Calculated properties

antiperovskite K3AuO, (001)-plane biaxial strain: -1.5% by PBEsol+D3 => atomic volume 26.4 Å³/atom; vs lab value: unstrained K3AuO (Pm-3m): volume = 28.78 Å³/atom (diffraction)
tetragonal CaC2, +3% [110] uniaxial strain by PW91 => atomic volume 16.4 Å³/atom; vs lab value: unstrained CaC2 (P-1): volume = 16.32 Å³/atom (diffraction)
ordered Ga0.5Al0.5Sb (P-4m2, #115), (001)-plane biaxial strain: -1.2% by DFT (PBEsol) => atomic volume 28.4 Å³/atom
B1 SrS, +2.4% [111] uniaxial strain by DFT (r2SCAN) => atomic volume 27.9 Å³/atom; vs lab value: unstrained SrS (Fm-3m): volume = 27.27 Å³/atom (diffraction)
Al3S2 (R32) by SevenNet-l3i5 (machine-learned potential) => atomic volume 24.5 Å³/atom
BN (P-6m2, #187), pressurized to 3 GPa by DFT (LDA) => atomic volume 8.0 Å³/atom; vs lab value: BN (F-43m) at ambient pressure: volume = 5.91 Å³/atom (diffraction)
alpha-Zr (P63/mmc), +2.4% uniaxial strain along [11-20] by MEAM (force field) => atomic volume 23.4 Å³/atom; vs lab value: unstrained Zr (P63/mmc): volume = 23.28 Å³/atom (diffraction)
LuAg (Pm-3m, #221) by DFT (PBEsol) => atomic volume 21.5 Å³/atom
hexagonal ZnTe (P63mc, #186), pressurized to 6 GPa by bond-order (force field) => atomic volume 25.3 Å³/atom; vs lab value: ZnTe (P63mc) at ambient pressure: volume = 27.59 Å³/atom (diffraction)
AlB2-type MoB2, pressurized to 4 GPa by DFT (PBE) => atomic volume 8.7 Å³/atom; vs lab value: MoB2 (P6/mmm) at ambient pressure: volume = 8.27 Å³/atom (diffraction)
TiRuAgGa (I-4m2, #119) by RPBE => atomic volume 15.7 Å³/atom
NiAl5 (P4/mmm, #123) by SevenNet-l3i5 (machine-learned potential) => atomic volume 14.8 Å³/atom
rock-salt NaBr (Fm-3m) by DFT (r2SCAN) => atomic volume 26.1 Å³/atom; vs lab value: volume = 26.64 Å³/atom (diffraction)
D022 TaAl3 by DFT (LDA) => atomic volume 15.2 Å³/atom; vs lab value: volume = 15.75 Å³/atom (293 K, diffraction)
wurtzite ZnO (P63mc, #186), (0001)-plane biaxial strain: +3.6% by DFT (PBEsol) => atomic volume 12.1 Å³/atom; vs lab value: unstrained ZnO (P63mc): volume = 11.90 Å³/atom (293 K, diffraction)
Sr2N (R-3m, #166) by PET-OMAD-S (machine-learned potential) => atomic volume 30.5 Å³/atom
GaSb-I, (001)-plane biaxial strain: +2.4% by PET-OMAD-S (machine-learned potential) => atomic volume 29.2 Å³/atom
CuAl2-type AgIn2 by DFT (r2SCAN) => atomic volume 22.4 Å³/atom; vs lab value: volume = 22.17 Å³/atom (diffraction)
Pt2Si (I4/mmm), +0.75% uniaxial strain along [100] by CHGNet 0.3.0 (machine-learned potential) => atomic volume 15.8 Å³/atom; vs lab value: unstrained Pt2Si (I4/mmm): volume = 15.49 Å³/atom (diffraction)
TiMoN (R3m, #160) by DFT (r2SCAN) => atomic volume 12.1 Å³/atom
ZrTa2C3 (P-3m1, #164) by DFT (LDA) => atomic volume 11.3 Å³/atom
rutile GeO2, (001)-plane biaxial strain: -3.6% by rigid-ion Morse (force field) => atomic volume 9.0 Å³/atom; vs lab value: unstrained GeO2 (P42/mnm): volume = 9.23 Å³/atom (diffraction)
AlBNAs (R3m, #160), pressurized to 4 GPa by DFT (PBEsol) => atomic volume 12.1 Å³/atom
YNiSb (F-43m, #216) by PET-OMAD-S (machine-learned potential) => atomic volume 20.6 Å³/atom; vs lab value: volume = 20.96 Å³/atom (diffraction)